DFT results

Calculations on Mn5NiO8 (R-3m) with MACE-MPA-0 (machine-learned potential) (remark: not the ground state; without LO-TO splitting) yield a top zone-centre optical mode of 507 1/cm.
Calculations on NiPtFe (P3m1) (under biaxial strain of +2% in the (0001) plane) with PW91 yield a net magnetic moment μ of 1.3 μB per atom.
With MACE-MPA-0 (machine-learned potential), we obtain for Ni₂RhFe (Fm-3m) (remark: without LO-TO splitting) a top zone-centre optical mode of 196 1/cm.
Calculations on Tl5Ga3 (C2/m) with PBE yield a density of states at the Fermi energy of 0.480 states/eV per atom.
Calculations on TaN (P6₃/mmc) (keeping the MoN lattice) with PBEsol yield a mean nearest-neighbour (NN) spacing of 2.160 angstrom and a mean Ta-site bond distance (CN = 6) of 2.160 angstrom.
Calculations on TiO2 (Pnma) with HSEsol yield a computed energy gap of 4.7 eV. In the lab, TiO2 (phase not stated) shows a band gap of 3.1 eV (298 K).
With RPBE, we obtain for Bi₂TlIn (P3m1) (under 1.5 GPa pressure) a computed energy gap of 0.0 eV.
Calculations on AgBeN (P21/c) with PBE+D4 yield a computed smallest valence-to-conduction band gap at the same k-point of 1.355 eV.
With HSE06@PBE, we obtain for MoW₂O₉ (Cmmm) (+2.4% [010] uniaxial strain) a computed energy gap of 1.8 eV.
Calculations on HgPbSeTe (P6₃mc) (under biaxial strain of +2.4% in the (0001) plane) with PBE+D3(BJ) (remark: without LO-TO splitting) yield a top zone-centre optical mode of 154 1/cm.
Calculations on ZrVN2 (P4/mmm) with PBEsol yield a cell volume per atom of 10 A^3/atom.
With MACE-MPA-0 (machine-learned potential), we obtain for Mg₃Cd₃S₅Se (P3m1) a shear modulus (VRH average) of 16.13 GPa, a Young's modulus E in the Hill approximation of 43.84 GPa, a C11 of 80.30 GPa, a C12 of 40.96 GPa, a C13 of 34.39 GPa and a C33 of 85.24 GPa.
With LDA, we obtain for Ge4S2SeTe (Cm) a hole effective mass (harmonic mean over directions) of 0.529 m0.
With PBE, we obtain for a 2D sheet of GaSe (uniaxially strained in-plane by +3%, normal to a shortest lattice vector) a ΔE vs. the undeformed cell of 5.594 meV/atom and a uniaxial stress as force per unit width (positive for tension) of 1.867 N/m.
With PBEsol, we obtain for full-Heusler MnCo₂Sb (remark: doubtful) an average DOS within approximately ±0.2 eV of the Fermi level of 0.527 states/eV per atom and a spin polarization near EF of -15.11 %.
Calculations on Sn₃Ge₄Si₃ (R3m) (applied [1-100]–[0001] shear of +3.6%) with PBEsol yield a mean nearest-neighbour (NN) spacing of 2.497 angstrom, a shortest bond length from Si to its first coordination sphere of 2.383 angstrom and a maximum distance from Si to its first-shell neighbors of 2.595 angstrom.
With SevenNet-l3i5 (machine-learned potential), we obtain for HfGeO4 (I41/a) (at 5 GPa) a cell volume per atom of 10 A^3/atom. Measurements on HfGeO4 (I41/a) at ambient pressure find a volume of 10.34 Å³/atom (diffraction).
With SCAN, we obtain for β′-AgMg an average DOS within approximately ±0.2 eV of the Fermi level of 0.257 states/eV per atom and an avg. Fermi velocity vF of 13.94 10⁵ m/s.
Calculations on NbTa₂CN₂ (P3m1) with WC yield an average DOS within approximately ±0.2 eV of the Fermi level of 0.394 states/eV per atom.
Calculations on IrCu6Al (R-3m) with r2SCAN yield an average DOS within approximately ±0.2 eV of the Fermi level of 0.488 states/eV per atom.
Calculations on h-BN (P63/mmc) (+1.5% uniaxial strain along [1-100]) with LDA yield a computed smallest valence-to-conduction band gap at the same k-point of 3.386 eV. Experiment gives BN (hexagonal (layered), P63/mmc) a smallest direct gap of 6.42 eV (film, 300 K, photocurrent excitation spectroscopy).
Calculations on Ti₂HfBaO₇ (Imma) with SevenNet-0 (machine-learned potential) (remark: without LO-TO splitting) yield a top zone-centre optical mode of 934 1/cm.
Calculations on Ni3PSn2Cl (R3m) with PBE yield a cell volume per atom of 17 A^3/atom.
With PBEsol, we obtain for PbGe₄ (I-4m2) (under biaxial strain of +1.2% in the (001) plane) (remark: doubtful) an average DOS within approximately ±0.2 eV of the Fermi level of 0.126 states/eV per atom.